First-principles data

Crystal & Space group & Case & Functional & Result & experiment \\
\hline
cobalt metagermanate & C2/c, #15 & ferromagnetic order & GGA-PBEsol & largest spin moment on one atom 2.549 μB & CoGeO3 (C2/c): ordered moment = 4.39 μB (single crystal, for Co, 3 K, single-crystal neutron diffraction) \\
LiBr & F-43m & - & vdW-DF2 & energy relative to the rocksalt structure -13.22 meV/atom & - \\
BrO$_{3}$Rb & R3m, #160 & - & GGA-PBE & electron effective mass 0.89 electron masses & - \\
MgO$_{3}$Zn$_{2}$ & P6$_{3}$mc, #186 & - & rigid-ion Morse (force field) & volume 11.8 Å³ per atom & - \\
SnTe$_{2}$Zn & R-3m, #166 & at a pressure of 3 GPa & DFT-LDA & calculated band gap 0.00 eV & - \\
Cu$_{3}$In$_{2}$O$_{6}$Y & C2/m, #12 & +2.4% uniaxial strain parallel to [001] & GGA-PBEsol & longest distance from In to its first shell of neighbours 2.197 Å; mean transverse strain -1.100 % & - \\
rock-salt gallium monoarsenide & Fm-3m, #225 & - & PET-OMat-S (machine-learned potential) & elastic Debye temperature 218.4 K & GaAs (zincblende, F-43m): Debye temperature = 344 K (300 K) \\
CNNbTa & P-6, #174 & - & PET-OMat-S (machine-learned potential) & bulk modulus 275 GPa & - \\